* YNi2B2C (I4/mmm), -3% biaxial strain in the (001) plane, other dimensions held: DFT-PBEsol density of states within about 0.2 eV of the Fermi energy 0.465 states/eV per atom, polarization-averaged intraband plasma energy 4.764 eV, in-plane Drude plasma frequency 4.817 eV, c-axis unscreened plasma energy 4.657 eV, ⟨ρλ⟩ (orientational average) 9.789 10⁻¹⁶ Ω m², basal-plane ρλ 9.745 10⁻¹⁶ Ω m²; vs measured: unstrained YNi2B2C (I4/mmm): plasma energy = 4.25 eV (by reflectance and electron energy loss), plasma energy = 4.25 eV (reflectance and EELS)